First-principles data

scandium sesquitelluride (Sc$_{2}$Te$_{3}$) (C2/m), spin polarization neglected
functional: r2SCAN+rVV10
volume: 30 Å³ per atom
measured: Sc2Te3 (Fddd): volume 29.41 Å³/atom (298 K, diffraction)

(010) WHfZn$_{2}$Mg$_{2}$La$_{2}$O$_{12}$ surface (P2/c)
functional: DFT (r2SCAN)
surface energy: 1.5 J/m²